{"formula": "Eu2AgCuAs2", "sg": "P-6m2", "xc": "SCAN", "maximum atom-resolved spin moment [Bohr magnetons]": 6.621}
{"formula": "hexagonal WNi2Ba3O9", "sg": "P63/mmc", "xc": "r²SCAN", "maximum atom-resolved spin moment [Bohr magnetons]": 1.190}
{"formula": "monoclinic NiCdCl4", "sg": "C2/m", "case": "ε_[010] = +2.4%, uniaxial", "xc": "PBE0", "maximum atom-resolved spin moment [Bohr magnetons]": 1.708}
{"formula": "K2LiOs2O6", "sg": "R-3", "case": "on the lattice of Rb2LiOs2O6", "xc": "GGA-PBE", "maximum atom-resolved spin moment [Bohr magnetons]": 0.250}
{"formula": "monoclinic Mn2SSe", "sg": "C2/m", "case": "ε_[001] = +0.8%, uniaxial", "xc": "LDA", "maximum atom-resolved spin moment [Bohr magnetons]": 3.864, "direction-averaged hole mass mh (harmonic mean) [m0]": 0.216}
{"formula": "orthorhombic IrVCrC2", "sg": "Pnnm", "xc": "GGA-PBE", "maximum atom-resolved spin moment [Bohr magnetons]": 0.000}
{"formula": "monoclinic ZnMnBr4", "sg": "P2/m", "xc": "rev-vdW-DF2", "maximum atom-resolved spin moment [Bohr magnetons]": 4.385}
{"formula": "BaSrMn2O6", "sg": "P-6m2", "case": "-2.4% uniaxial strain along [1-100]", "xc": "r²SCAN", "remark": "not the ground state", "maximum atom-resolved spin moment [Bohr magnetons]": 2.803, "strain-induced change in total energy [meV per atom]": 3.842, "uniaxial stress (tension positive) [GPa]": -3.666}
{"formula": "orthorhombic Bi2Co2LaO7", "sg": "Cmc21", "xc": "PBE+U", "maximum atom-resolved spin moment [Bohr magnetons]": 2.440}
{"formula": "Sr2TiMnO6", "sg": "P4/mmm", "xc": "HSE06", "remark": "not the ground state", "maximum atom-resolved spin moment [Bohr magnetons]": 2.784}
{"formula": "orthorhombic MnCdTe2", "sg": "Pmmm", "xc": "GGA-PBE", "maximum atom-resolved spin moment [Bohr magnetons]": 4.106}
{"formula": "chromium(III) chloride", "case": "isolated sheet, same cell size and shape as CrBr3", "xc": "r²SCAN", "maximum atom-resolved spin moment [Bohr magnetons]": 3.010}
{"formula": "rhombohedral Co3Fe3Si2", "sg": "R3m", "xc": "r²SCAN", "maximum atom-resolved spin moment [Bohr magnetons]": 2.945}
{"formula": "trigonal Cr2Ag6GeF18", "sg": "P321", "xc": "PBE+U", "maximum atom-resolved spin moment [Bohr magnetons]": 2.900}
{"formula": "tetragonal manganese dioxide", "sg": "P42nm", "case": "+1% [110] uniaxial strain, lateral dimensions fixed", "xc": "PBE0", "maximum atom-resolved spin moment [Bohr magnetons]": 2.546, "lab value": "unstrained MnO2 (P42/mnm): ordered moment 2.34 μB (for Mn)"}
{"formula": "rhombohedral TiZrMn2O6", "sg": "R3", "case": "biaxial ε∥ = +2.4%, (0001) plane", "xc": "GGA-PBEsol", "remark": "not the ground state", "maximum atom-resolved spin moment [Bohr magnetons]": 4.000, "avg. in-plane stress (+ = tension) [GPa]": 6.947}